Calculated properties

- ZrTiTaVN2 (Pma2), 2 + 2 superlattice: r2SCAN meta-GGA formation energy from the elements -1.30 eV atom⁻¹
- trigonal silver tin phosphide Ag2SnP2 (P-3m1): HSE06 hybrid DFT calculated energy gap 0.00 eV
- hexagonal intermetallic Co5Cu (P-6m2): RPA@PBEsol (remark: doubtful: it includes the strain energy of another functional's geometry) formation energy from the elements 0.03 eV atom⁻¹
- trigonal titanium niobium carbide TiNbC (P3m1), 3 + 3 superlattice: DFT (PBEsol) formation energy from the elements -0.60 eV atom⁻¹
- hexagonal niobium(IV) sulfide (NbS2) (P63mc): rev-vdW-DF2 calculated energy gap 0.00 eV [experiment: NbS2 (P63/mmc): band gap = 0 eV (a metal, no gap)]
- hexagonal PbMgSeTe (P63mc): DFT (PBEsol) harmonic mean of the directional hole effective masses 0.585 m₀
- triclinic ordered In0.25Al0.5Ga0.25As0.25P0.25Sb0.5 (P1), 2 + 2 superlattice: r2SCAN meta-GGA electron effective mass m* 0.19 m₀
- orthorhombic intermetallic WCrNi (Imma): r2SCAN-L density of states within about 0.4 eV of the Fermi energy 1.122 states/eV per atom
- monoclinic intermetallic Nb5Ru (C2/m): r2SCAN meta-GGA formation energy from the elements -0.20 eV atom⁻¹
- Ni2Pd2Si (Cmm2), 2 + 2 superlattice: r2SCAN meta-GGA reflectance at 589 nm 56.58 %, RI at 589 nm 2.537, optical extinction coefficient at a wavelength of 589 nm 3.296, RI at 193 nm 1.254, optical extinction coefficient at a wavelength of 193 nm 1.752
- orthorhombic intermetallic Nb3V3Ru2 (Amm2), 1 + 1 superlattice: r2SCAN meta-GGA mean bond length at the V site for 8-fold coordination 2.693 Å
- tetragonal ordered CaSnAs0.5P0.5 (P4mm): r2SCAN+D3(BJ) density of states within about 0.4 eV of the Fermi energy 0.218 states/eV per atom